First-principles data

Q: What does r2SCAN give for SrBeSi in P63/mmc?
A: The formation energy is -0.3 eV per atom.

Task: estimate the PBE0 result for monoclinic InAlSb₂O₈ in C2/c, No. 15.
Answer: formation energy -1.8 eV per atom

Task: estimate the r2SCAN result for tetragonal SrRe₂P₂ in I4/mmm, No. 139.
Answer: formation energy -0.6 eV per atom

Q: What does r2SCAN give for orthorhombic Bi₂UO₆ in Immm, No. 71?
A: The formation energy is -2.2 eV per atom.

Q: What does r2SCAN give for Hf2CuAl5 in P4/mmm?
A: The formation energy is -0.4 eV per atom.

Task: estimate the PBEsol result for rhombohedral CdZn₂₅OS₂₅ in R3, No. 146.
Answer: formation energy -0.8 eV per atom

Q: What does HSE06+D3 give for tetragonal ordered ZnTe₀.₅Se₀.₅ in P4̄m2, No. 115?
A: The formation energy is -0.7 eV per atom.

Task: estimate the r2SCAN+rVV10 result for NaSmTe2 in R-3m.
Answer: formation energy -1.6 eV per atom

Task: estimate the r2SCAN result for NbNi3 in Pmmn.
Answer: formation energy -0.3 eV per atom
Experimentally, it has a formation enthalpy of -130 kJ/mol (give or take 0.049, by calorimetry).

Q: What does r2SCAN give for Ba2Sr2Pd11Cd2 in R-3m?
A: The formation energy is -0.5 eV per atom.

Q: What does r2SCAN+rVV10 give for monoclinic K₂Sn₂S₅ in C2/c, No. 15?
A: The formation energy is -0.9 eV per atom.

Task: estimate the r2SCAN result for hexagonal W₂CO₂ in P6̄m2, No. 187.
Answer: formation energy -1.3 eV per atom

Q: What does vdW-DF3-opt2 give for tetragonal SrIF in P4/nmm, No. 129?
A: The formation energy is -3.0 eV per atom.

Task: estimate the PBEsol result for triclinic NaBaScGe₂O₇ in P1̄, No. 2.
Answer: formation energy -2.4 eV per atom

Q: What does PBE give for MgCd in Pmma?
A: The formation energy is -0.1 eV per atom.
Experimentally, it has a formation enthalpy of -16.7 kJ/mol for MgCd (298 K).

Q: What does r2SCAN+rVV10 give for orthorhombic Li₂CdCl₄ in Pbam, No. 55?
A: The formation energy is -1.8 eV per atom.

Q: What does r2SCAN give for tetragonal Tm₅Pd₂Bi in I4/mcm, No. 140?
A: The formation energy is -0.8 eV per atom.

Task: estimate the r2SCAN+rVV10 result for tetragonal BaPtCd in P4/nmm, No. 129.
Answer: formation energy -0.6 eV per atom

Q: What does r2SCAN give for monoclinic K₄SiO₄ in C2/c, No. 15?
A: The formation energy is -2.2 eV per atom.

Q: What does r2SCAN give for orthorhombic ThMoB₄ in Cmmm, No. 65?
A: The formation energy is -0.6 eV per atom.

Q: What does PBE give for C14 Laves phase ScTc₂?
A: The formation energy is -0.3 eV per atom.

Q: What does vdW-DF-cx give for Cs2Cl in R-3m?
A: The formation energy is -1.4 eV per atom.

Task: estimate the PBEsol result for orthorhombic Pb₂BiF₇ in Imm2, No. 44.
Answer: formation energy -2.3 eV per atom

Q: What does r2SCAN give for trigonal B₄AsP₃ in P3m1, No. 156?
A: The formation energy is -0.4 eV per atom.